{"compound": "chalcopyrite CuGaTe2", "space_group": "I-42d", "method": "r²SCAN+rVV10", "energy of formation [eV per atom]": -0.32, "expt.": "formation enthalpy = -168.2 kJ/mol"}
{"compound": "α-Sb2Te3", "method": "BEEF-vdW", "energy of formation [eV per atom]": -0.11, "expt.": "formation enthalpy = -56.5 kJ/mol (rhombohedral, 298 K)"}
{"compound": "C54 TiSi2", "space_group": "Fddd", "method": "r2SCAN", "energy of formation [eV per atom]": -0.52, "expt.": "formation enthalpy = -170.9 kJ/mol (powder, high-temperature calorimetry)"}
{"compound": "orthorhombic CaSiN2", "method": "r2SCAN", "energy of formation [eV per atom]": -1.43}
{"compound": "Ca10Ge16B6O51", "space_group": "Pba2", "method": "r2SCAN", "energy of formation [eV per atom]": -2.43}
{"compound": "karrooite (MgTi2O5)", "space_group": "Cmcm", "method": "r²SCAN+rVV10", "energy of formation [eV per atom]": -3.32, "expt.": "formation enthalpy = -2509.3 kJ/mol (298 K, solution calorimetry)"}
{"compound": "TeCl4", "space_group": "C2/c", "method": "rev-vdW-DF2", "energy of formation [eV per atom]": -0.76, "expt.": "formation enthalpy = -326.4 kJ/mol (298 K)"}
{"compound": "vacancy-ordered double perovskite Cs2SnBr6", "space_group": "Fm-3m", "method": "r2SCAN", "energy of formation [eV per atom]": -1.45}
{"compound": "argyrodite (Ag8GeS6)", "method": "BLYP", "remark": "it relaxed far from the starting structure", "energy of formation [eV per atom]": -0.17, "expt.": "formation enthalpy = -288 kJ/mol (at 298 K, by electromotive force measurements)"}
{"compound": "Mn3Sn", "space_group": "P6_3/mmc", "method": "r²SCAN+D4", "energy of formation [eV per atom]": -0.05}
{"compound": "rutile CrO2", "method": "r²SCAN+D3", "energy of formation [eV per atom]": -2.21, "expt.": "formation enthalpy = -598 kJ/mol, or -2.066 eV/atom (298 K)"}
{"compound": "hexagonal ReB2", "space_group": "P63/mmc", "method": "BEEF-vdW, with its ensemble's spread", "energy of formation [eV per atom]": -0.42}
{"compound": "1T-PdTe2", "method": "HSE06, corrected for spin-orbit coupling", "energy of formation [eV per atom]": -0.38, "expt.": "formation enthalpy = -75.75 kJ/mol (298.15 K, solution calorimetry)"}
{"compound": "B20 FeGe", "space_group": "P213", "method": "LDA", "energy of formation [eV per atom]": -0.17}
{"compound": "LiN3", "space_group": "C2/m", "method": "HSE06", "energy of formation [eV per atom]": -0.04, "expt.": "formation enthalpy = 2.6 kcal/mol (298 K)"}
{"compound": "1T-HfTe2", "space_group": "P-3m1", "method": "vdW-DF-cx", "energy of formation [eV per atom]": -0.81}
{"compound": "CsGeB3O7", "space_group": "Pna2_1", "method": "r²SCAN+D3", "energy of formation [eV per atom]": -2.42}
{"compound": "HgCdSBr", "space_group": "Cmmm", "method": "vdW-DF2", "energy of formation [eV per atom]": -0.26}
{"compound": "Rh2TiSn", "space_group": "I4/mmm", "method": "BEEF-vdW", "energy of formation [eV per atom]": -0.71}
{"compound": "tetragonal BaC2", "space_group": "I4/mmm", "method": "PBE", "energy of formation [eV per atom]": 0.07, "expt.": "formation enthalpy = -18 kcal/mol (298 K)"}
{"compound": "LuNiSi3", "space_group": "Cmmm", "method": "vdW-DF3-opt2", "energy of formation [eV per atom]": -0.66}
{"compound": "NiCr2O4", "space_group": "Fd-3m", "method": "r²SCAN+D4", "energy of formation [eV per atom]": -2.10, "expt.": "formation enthalpy = -1375.7 kJ/mol, or -2.0369 eV/atom (cubic, 298 K)"}
{"compound": "antifluorite Be2B", "space_group": "Fm-3m", "method": "PBE", "energy of formation [eV per atom]": 0.04, "expt.": "formation enthalpy = -16.7 kcal/mol (298 K)"}
{"compound": "Tl4PbTe3", "space_group": "I4/mcm", "method": "SCAN", "energy of formation [eV per atom]": -0.32}
{"compound": "euclase (BeAlSiO4(OH))", "method": "MS2", "energy of formation [eV per atom]": -2.64, "expt.": "formation enthalpy = -2.9169 eV/atom (euclase, 298 K)"}
{"compound": "alpha-VIr", "method": "PBE+D3", "energy of formation [eV per atom]": -0.53}
{"compound": "KNb3O8", "space_group": "Cmcm", "method": "BLYP", "energy of formation [eV per atom]": -2.81}
{"compound": "CaAl2Si2O7(OH)2·H2O", "space_group": "Cmcm", "method": "optB88-vdW", "energy of formation [eV per atom]": -2.55, "expt.": "formation enthalpy = -2.6503 eV/atom (lawsonite)"}
{"compound": "beta-UO3", "space_group": "P21", "method": "B3LYP", "energy of formation [eV per atom]": -3.42, "expt.": "formation enthalpy = -1220 kJ/mol (β)"}
{"compound": "Fe2Ge3", "space_group": "P-4c2", "method": "PBE+D3", "energy of formation [eV per atom]": -0.21}
{"compound": "H4B2O4", "space_group": "P2_1/c", "method": "HSE06", "energy of formation [eV per atom]": -1.42, "expt.": "H4B2O4 (phase not stated): formation enthalpy = -335.6 kcal/mol, or -1.455 eV/atom (single crystal, 298 K, reaction calorimetry)"}
{"compound": "In6S7", "space_group": "P2_1/m", "method": "PBE", "energy of formation [eV per atom]": -0.52}